DFT results

Zr<sub>2</sub>SO<sub>3</sub> (space group Pmn2<sub>1</sub>, #31) was studied in DFT-PBEsol (remark: doubtful: the cell and its end members may not have kept one structure), where its E<sub>mix</sub> (ref. ZrO<sub>2</sub> and ZrS<sub>2</sub>, both Pnma) equals 129.5 meV per atom.
Within DFT-PBEsol, a sheet of BiSbSTe2 (remark: doubtful) is found to have an ionization energy of 6.0 eV.
Within DFT-r2SCAN, the (010) surface of BaCoMnGe2 (space group Fdd2) (5.3 Å film) is found to have a work function of 2.7 eV.
Within DFT-PBEsol, LuNi<sub>2</sub>B<sub>2</sub>C (lutetium nickel borocarbide) (space group I4/mmm, #139) is found to have a cell parameter a of 3.431 angstrom, a unit cell dimension c of 10.47 angstrom, a density ρ of 8.783 g/cm^3, a mean nearest-neighbour (NN) spacing of 1.834 angstrom and a minimum interatomic distance of 1.490 angstrom. As measured, LuNi2B2C (I4/mmm) has a = 3.472 Å (298 K).
The (10-10) surface plane of WN (tungsten mononitride) (space group P6<sub>3</sub>mc, #186) (10.0 Å film) was studied in DFT-PBEsol, where its mean nearest-neighbour (NN) spacing equals 1.982 angstrom, its vertical distance between the film's topmost and bottommost nuclei equals 8.689 angstrom and its minimum interatomic distance equals 1.947 angstrom.
β-gallium(II) sulfide (space group P6<sub>3</sub>/mmc, #194) was studied in PBE+D3(BJ), where its hole conductivity effective mass (directional harmonic mean) equals 0.389 m₀.
Within PBE+D3, the (11-20) surface of In3As2Sb (space group P3m1) (8.8 Å film) is found to have an ionization energy of 4.7 eV.
Au (gold) (space group Fm-3m, #225) was studied in DFT-PBE, where its volume equals 18 Å³ per atom. In experiments on it, the volume is 16.88 Å³/atom (293 K, diffraction).
An Ag<sub>Au</sub> center in AuSrSi<sub>3</sub> (space group I4mm, #107) (1 in 5) was studied in DFT-PBEsol, where its cell parameter a equals 4.384 angstrom, its unit cell dimension c equals 9.923 angstrom, its mean dopant-site bond length (CN = 5) equals 2.529 angstrom and its volume change per atom equals 0.241 %.
Within DFT-PBEsol, the (0001) β-germanium(IV) nitride surface (7.7 Å film) is found to have a mean nearest-neighbour (NN) spacing of 1.798 angstrom, a vertical distance between the film's topmost and bottommost nuclei of 6.851 angstrom and a minimum interatomic distance of 1.728 angstrom.
the (100) SnGeO<sub>4</sub> surface (space group P-42<sub>1</sub>m, #113) (4.6 Å film) was studied in PBE+D3(BJ), where its conduction band minimum below the vacuum level equals 5.7 eV.
PtPdGe<sub>2</sub> (space group Pmn2<sub>1</sub>, #31) was studied in DFT-PBE (remark: doubtful: it includes the strain energy of another functional's geometry), where its E<sub>mix</sub> (ref. PtGe and PdGe, both Pnma) equals -11.32 meV per atom.